Computed values

[DFT-HSE06] Ga2MgSiN4 (Pmm2): calculated smallest direct gap = 2.947 eV
[DFT-HSE06] double perovskite ScBa2SbO6: calculated smallest direct gap = 5.432 eV; vs measured: band gap = 4.2 eV (powder, diffuse reflectance)
[DFT-PBEsol] MoN2 (P-6m2), P = 4 GPa: calculated smallest direct gap = 1.351 eV
[SG4] Ta2ScLaO8 (C2), with the lattice vectors of LaLuTa2O8: calculated smallest direct gap = 3.678 eV